DFT results

BaSr2Ca3 in P4/mmm, No. 123 by HSE06 => D(E) averaged from about 0.2 eV below to about 0.2 eV above E_F 1.165 states/eV per atom
FeAl in R-3m by r2SCAN (remark: not the ground state) => D(E) averaged from about 0.2 eV below to about 0.2 eV above E_F 0.453 states/eV per atom, avg. Fermi velocity v_F 5.706 10⁵ m/s, spin polarization around the Fermi energy -27.72 %, maximum spin magnetic moment on a single atom 2.562 μ_B, energy per atom referenced to the Pnma structure 71.04 meV atom⁻¹; vs experiment: FeAl (Pm-3m): ordered moment 0 μB (for Fe)
Ca3GeO5 in P-43m, -1% biaxial strain in the (001) plane by r2SCAN => electron band mass 0.43 mₑ
MnPtTe in R3m, No. 160, under uniaxial strain of -1.5% in the [1-100] direction by SOGGA => net magnetic moment μ 0.0 μB/atom
Zr3NbAl2C2 in P3m1 by PET-OMat-S (machine-learned potential) (remark: without LO-TO splitting) => highest phonon wavenumber at q = 0 (without LO–TO splitting) 600 cm-1
MgPbSn2Se4 in P2/m, No. 10, applied [100]–[010] shear of +1.8% by HSE06 => calculated electronic band gap 0.2 eV
MgCl2, sheet, +1% biaxial strain in its plane by TASK => ionisation energy 8.9 eV
NiAg3 in P4/nmm, No. 129, in the NiPt3 lattice by PBEsol => D(E) averaged from about 0.2 eV below to about 0.2 eV above E_F 0.615 states/eV per atom, spin polarization around the Fermi energy -44.43 %, maximum spin magnetic moment on a single atom 0.405 μ_B, orbital moment of the most magnetic element 0.038 μ_B